Computed values

beryllium mercury sulfide BeHg$_{4}$S$_{5}$ (I$\bar{4}$, tetragonal)
functional: DFT (PBEsol)
C33: 85.13 GPa
C44: 31.08 GPa
Voigt-Reuss-Hill Poisson ratio ν$_{VRH}$: 0.353
polycrystalline longitudinal sound velocity: 3.636 km/s
aggregate shear-wave velocity V$_{S}$: 1.734 km/s
Θ$_{D}$ (elastic): 205.8 K

titanium tantalum antimonide TiTaSb (I4/mmm, tetragonal)
functional: DFT (PBEsol)
C33: 285.5 GPa
C44: 31.08 GPa
Voigt-Reuss-Hill Poisson ratio ν$_{VRH}$: 0.378

Y3AuCu2 (P4/mmm)
functional: DFT (PBEsol)
C33: 125.1 GPa
C44: 38.74 GPa
direction-averaged Drude plasma frequency: 4.823 eV
basal-plane Drude plasma energy ħω_p: 5.010 eV
c-axis Drude plasma frequency: 4.425 eV
orientation-averaged ρλ product: 12.39 10⁻¹⁶ Ω m²

Sr2AgGa3 (P-6m2)
functional: DFT (PBEsol)
C33: 32.00 GPa
C44: 27.63 GPa
direction-averaged Drude plasma frequency: 4.555 eV
basal-plane Drude plasma energy ħω_p: 4.501 eV
c-axis Drude plasma frequency: 4.661 eV
orientation-averaged ρλ product: 13.70 10⁻¹⁶ Ω m²

Ca$_{2}$Zn$_{2}$SiGe (P$\bar{6}$m2, hexagonal)
functional: DFT (PBEsol)
C33: 58.97 GPa
C44: 41.82 GPa
direction-averaged Drude plasma frequency: 1.759 eV
basal-plane Drude plasma energy ħω_p: 1.958 eV
c-axis Drude plasma frequency: 1.270 eV
orientation-averaged ρλ product: 70.25 10⁻¹⁶ Ω m²

intermetallic BaSrLi (I4mm, tetragonal)
functional: DFT (PBEsol)
C33: 19.47 GPa
C44: 10.47 GPa
direction-averaged Drude plasma frequency: 2.715 eV
basal-plane Drude plasma energy ħω_p: 2.969 eV
c-axis Drude plasma frequency: 2.116 eV
orientation-averaged ρλ product: 23.20 10⁻¹⁶ Ω m²

MnAlSi (I4mm)
functional: hybrid DFT (HSE06)
C33: 312.1 GPa
C44: 218.3 GPa
Voigt-Reuss-Hill Poisson ratio ν$_{VRH}$: 0.177
polycrystalline longitudinal sound velocity: 8.860 km/s
aggregate shear-wave velocity V$_{S}$: 5.551 km/s
Θ$_{D}$ (elastic): 800.9 K

CsKSeS (P3m1, trigonal)
functional: DFT (PBEsol)
C33: 19.77 GPa
C44: 10.19 GPa
Voigt-Reuss-Hill Poisson ratio ν$_{VRH}$: 0.288
polycrystalline longitudinal sound velocity: 2.892 km/s
aggregate shear-wave velocity V$_{S}$: 1.578 km/s
Θ$_{D}$ (elastic): 158.5 K

SrYAg2 (P4/mmm)
functional: DFT (PBEsol)
C33: 80.83 GPa
C44: 22.21 GPa
direction-averaged Drude plasma frequency: 4.683 eV
basal-plane Drude plasma energy ħω_p: 4.876 eV
c-axis Drude plasma frequency: 4.270 eV
orientation-averaged ρλ product: 11.72 10⁻¹⁶ Ω m²

RbAcSeTe (R3m)
functional: DFT (PBEsol)
C33: 39.94 GPa
C44: 16.78 GPa
Voigt-Reuss-Hill Poisson ratio ν$_{VRH}$: 0.262
polycrystalline longitudinal sound velocity: 2.966 km/s
aggregate shear-wave velocity V$_{S}$: 1.684 km/s
Θ$_{D}$ (elastic): 165.0 K

BaCaZn2Al2 (P-3m1)
functional: hybrid DFT (HSE06)
C33: 74.33 GPa
C44: 23.44 GPa
Voigt-Reuss-Hill Poisson ratio ν$_{VRH}$: 0.194
polycrystalline longitudinal sound velocity: 4.640 km/s
aggregate shear-wave velocity V$_{S}$: 2.859 km/s
Θ$_{D}$ (elastic): 318.6 K

α-quartz silica, at a pressure of 4.5 GPa
functional: DFT (PBEsol)
C33: 142.1 GPa
C44: 56.14 GPa
Voigt-Reuss-Hill Poisson ratio ν$_{VRH}$: 0.203
polycrystalline longitudinal sound velocity: 6.219 km/s
aggregate shear-wave velocity V$_{S}$: 3.796 km/s
Θ$_{D}$ (elastic): 551.7 K
measured: SiO2 (P3121) at ambient pressure: transverse speed of sound = 4.09 km/s (295 K, Voigt-Reuss-Hill average of measured elastic constants); SiO2 (alpha-quartz, P3121) at ambient pressure: Debye temperature = 572 K (single crystal, 298 K, from elastic constants); SiO2 (quartz, P3121) at ambient pressure: C33 = 107.2 GPa (single crystal, 293 K), C44 = 57.1 GPa (single crystal, 293 K), longitudinal speed of sound = 5900 m/s, or 5.9 km/s; SiO2 (trigonal, P3121) at ambient pressure: Poisson's ratio = 0.082 (293 K, polycrystal average from single-crystal data)

zinc aluminum tin nitride ZnAl$_{2}$SnN$_{4}$ (I$\bar{4}$2m, tetragonal)
functional: BEEF-vdW
C33: 233.3 GPa
C44: 126.3 GPa
Voigt-Reuss-Hill Poisson ratio ν$_{VRH}$: 0.264
polycrystalline longitudinal sound velocity: 7.474 km/s
aggregate shear-wave velocity V$_{S}$: 4.234 km/s
Θ$_{D}$ (elastic): 608.0 K

YAgSe2 (P3m1)
functional: DFT (PBEsol)
C33: 87.79 GPa
C44: 8.53 GPa
largest normal-mode wavenumber at the simulation cell's Brillouin-zone center: 208.7 cm^-1
Voigt-Reuss-Hill Poisson ratio ν$_{VRH}$: 0.385
polycrystalline longitudinal sound velocity: 3.782 km/s
aggregate shear-wave velocity V$_{S}$: 1.635 km/s

potassium beryllium phosphide KBeP (P$\bar{6}$m2, hexagonal)
functional: DFT (PBEsol)
C33: 80.11 GPa
C44: 21.10 GPa
Voigt-Reuss-Hill Poisson ratio ν$_{VRH}$: 0.200
polycrystalline longitudinal sound velocity: 6.688 km/s
aggregate shear-wave velocity V$_{S}$: 4.096 km/s
Θ$_{D}$ (elastic): 493.0 K

intermetallic PtAuSn$_{4}$ (P4/mmm, tetragonal)
functional: DFT (PBEsol)
C33: 126.5 GPa
C44: 6.55 GPa
direction-averaged Drude plasma frequency: 5.889 eV
basal-plane Drude plasma energy ħω_p: 5.467 eV
c-axis Drude plasma frequency: 6.652 eV
orientation-averaged ρλ product: 12.73 10⁻¹⁶ Ω m²

sodium calcium tin chloride Na$_{2}$CaSnCl$_{6}$ (R3, rhombohedral)
functional: B3LYP+SOC
C33: 33.33 GPa
C44: 12.00 GPa
Voigt-Reuss-Hill Poisson ratio ν$_{VRH}$: 0.316
polycrystalline longitudinal sound velocity: 3.886 km/s
aggregate shear-wave velocity V$_{S}$: 2.014 km/s
Θ$_{D}$ (elastic): 219.7 K

BaMgAg (P4/nmm)
functional: DFT (PBEsol)
C33: 25.34 GPa
C44: 11.28 GPa
Voigt-Reuss-Hill Poisson ratio ν$_{VRH}$: 0.370
polycrystalline longitudinal sound velocity: 2.632 km/s
aggregate shear-wave velocity V$_{S}$: 1.196 km/s
Θ$_{D}$ (elastic): 128.8 K

intermetallic LaTiAu$_{2}$Ga (I$\bar{4}$m2, tetragonal)
functional: HISS
C33: 133.2 GPa
C44: 48.53 GPa
Voigt-Reuss-Hill Poisson ratio ν$_{VRH}$: 0.354
polycrystalline longitudinal sound velocity: 3.812 km/s
aggregate shear-wave velocity V$_{S}$: 1.810 km/s
Θ$_{D}$ (elastic): 218.7 K

intermetallic Pt$_{4}$Cu$_{3}$ (R3, rhombohedral)
functional: hybrid DFT (HSE06)
C33: 310.4 GPa
C44: 54.44 GPa
Voigt-Reuss-Hill Poisson ratio ν$_{VRH}$: 0.364
polycrystalline longitudinal sound velocity: 4.172 km/s
aggregate shear-wave velocity V$_{S}$: 1.929 km/s
Θ$_{D}$ (elastic): 268.9 K

hafnium zirconium tantalum nitride HfZr$_{2}$TaN$_{4}$ (P3m1, trigonal)
functional: DFT (PBEsol)
C33: 554.1 GPa
C44: 136.3 GPa
Voigt-Reuss-Hill Poisson ratio ν$_{VRH}$: 0.257
polycrystalline longitudinal sound velocity: 6.835 km/s
aggregate shear-wave velocity V$_{S}$: 3.907 km/s
Θ$_{D}$ (elastic): 575.8 K

intermetallic Mn$_{5}$Rh (P$\bar{6}$2m, hexagonal)
functional: DFT (PBEsol)
C33: 583.4 GPa
C44: 156.5 GPa
Voigt-Reuss-Hill Poisson ratio ν$_{VRH}$: 0.289
polycrystalline longitudinal sound velocity: 7.303 km/s
aggregate shear-wave velocity V$_{S}$: 3.979 km/s
Θ$_{D}$ (elastic): 596.5 K

intermetallic Ca$_{2}$Pt$_{3}$Au (R$\bar{3}$m, rhombohedral)
functional: hybrid DFT (HSE06)
C33: 205.2 GPa
C44: 43.21 GPa
Voigt-Reuss-Hill Poisson ratio ν$_{VRH}$: 0.318
polycrystalline longitudinal sound velocity: 3.989 km/s
aggregate shear-wave velocity V$_{S}$: 2.061 km/s
Θ$_{D}$ (elastic): 256.0 K

BaMg$_{3}$C$_{4}$N$_{8}$ (R$\bar{3}$m, rhombohedral)
functional: DFT (PBEsol)
C33: 248.8 GPa
C44: 8.77 GPa
largest normal-mode wavenumber at the simulation cell's Brillouin-zone center: 2096 cm^-1
Voigt-Reuss-Hill Poisson ratio ν$_{VRH}$: 0.363

In$_{5}$AlAs$_{3}$P$_{3}$ (P3m1, trigonal)
functional: DFT (PBEsol)
C33: 120.6 GPa
C44: 26.91 GPa
Voigt-Reuss-Hill Poisson ratio ν$_{VRH}$: 0.291
hardness (Vickers, empirical estimate): 4.656 GPa
polycrystalline longitudinal sound velocity: 4.611 km/s
aggregate shear-wave velocity V$_{S}$: 2.503 km/s

LiInO2 (R-3m)
functional: DFT (PBEsol)
C33: 143.6 GPa
C44: 32.14 GPa
Voigt-Reuss-Hill Poisson ratio ν$_{VRH}$: 0.299
polycrystalline longitudinal sound velocity: 5.304 km/s
aggregate shear-wave velocity V$_{S}$: 2.839 km/s
Θ$_{D}$ (elastic): 426.0 K

intermetallic Ca$_{3}$Mg$_{3}$Ga$_{2}$ (P$\bar{6}$2m, hexagonal)
functional: DFT (PBEsol)
C33: 39.70 GPa
C44: 23.79 GPa
Voigt-Reuss-Hill Poisson ratio ν$_{VRH}$: 0.308
polycrystalline longitudinal sound velocity: 4.569 km/s
aggregate shear-wave velocity V$_{S}$: 2.406 km/s
Θ$_{D}$ (elastic): 270.2 K

lutetium copper oxide LuCuO$_{2}$ (P6$_{3}$/mmc, hexagonal)
functional: DFT (r2SCAN)
C33: 327.8 GPa
C44: 15.50 GPa
Voigt-Reuss-Hill Poisson ratio ν$_{VRH}$: 0.332

Hf4AlPb (I422)
functional: hybrid DFT (HSE06)
C33: 234.6 GPa
C44: 89.40 GPa
Voigt-Reuss-Hill Poisson ratio ν$_{VRH}$: 0.247
polycrystalline longitudinal sound velocity: 4.212 km/s
aggregate shear-wave velocity V$_{S}$: 2.441 km/s
Θ$_{D}$ (elastic): 289.3 K

Ca2CdAl7 (P4mm)
functional: DFT (PBEsol)
C33: 139.4 GPa
C44: 34.82 GPa
Voigt-Reuss-Hill Poisson ratio ν$_{VRH}$: 0.267
polycrystalline longitudinal sound velocity: 5.833 km/s
aggregate shear-wave velocity V$_{S}$: 3.290 km/s
Θ$_{D}$ (elastic): 395.4 K

Ti2AgPdGa2 (P-6m2)
functional: DFT (PBEsol)
C33: 205.8 GPa
C44: 42.43 GPa
direction-averaged Drude plasma frequency: 4.616 eV
basal-plane Drude plasma energy ħω_p: 2.781 eV
c-axis Drude plasma frequency: 6.962 eV
orientation-averaged ρλ product: 9.756 10⁻¹⁶ Ω m²

RbMgAsCl$_{6}$ (P312, trigonal)
functional: DFT (PBEsol)
C33: 18.25 GPa
C44: 6.91 GPa
Voigt-Reuss-Hill Poisson ratio ν$_{VRH}$: 0.314
polycrystalline longitudinal sound velocity: 3.308 km/s
aggregate shear-wave velocity V$_{S}$: 1.722 km/s
Θ$_{D}$ (elastic): 185.9 K